DFT results

Formula; Space group; expt.; Theory; Cell volume per atom [A^3/atom]
Hf3In2Pt3Sb; #44; -; PBEsol; 21
CsF4O3ScW; #1; -; r2SCAN+rVV10; 17
Li6MgTe4; P42/nmc; -; r2SCAN+rVV10; 25
BrCl6Nb3Te; #156; -; r2SCAN+rVV10; 25
CaGeO6W; #33; -; r2SCAN; 11
LiO12Ta7; #162; -; r2SCAN; 12
BO3Sm; #62; BO3Sm (P1): volume = 11.80 Å³/atom (diffraction); r2SCAN; 11
Ru2Si2Th; #139; -; r2SCAN; 17
Hf2N4ScSr; #166; -; PBEsol; 13
BLiMgN3Y; #156; -; r2SCAN; 12
Cu4NiZn4; #139; -; r2SCAN; 12
omega-Hf; -; Hf (P63/mmc): volume = 22.38 Å³/atom (diffraction); r2SCAN; 22
SnV9O25; P-1; -; r2SCAN+U; 13
AcO4Ta; #14; -; HSE06; 14
MgO; Fm-3m; volume = 9.34 Å³/atom (296 K, diffraction); r2SCAN+rVV10; 9
BeSb2Sr2; #122; -; r2SCAN+rVV10; 29
B4OsV; #51; -; r2SCAN; 9
Au2Nb2ReRu; #99; -; r2SCAN; 17
KO21SV5Zn5; #1; -; r2SCANh; 13
AlMnSi; #43; -; r2SCAN; 12
Na3Se4V; #114; -; r2SCAN+rVV10; 24
Ge2NaO5Rb; #4; -; HSE06; 17
La2Th3CN4; R-3m; -; r2SCAN; 18
Pd8Be; Fm-3m; -; r2SCAN; 15
double perovskite La2MgO6Sn; -; -; PBE0; 13
AlCu4Ga3Te8; #81; -; r2SCAN+rVV10; 27
RbKLiAlAs2; Pbcm; -; HSE06+D3; 24
CaGdO8Sc4; #31; -; r2SCAN; 12
InNb8P4Se8; #187; -; r2SCAN+rVV10; 21
Al2N4SiZn; #7; -; HSE06; 10
NaSi; C2/c; volume = 24.23 Å³/atom (293 K, diffraction); r2SCAN; 23
AlMg4SbTe4; #82; -; r2SCAN+rVV10; 33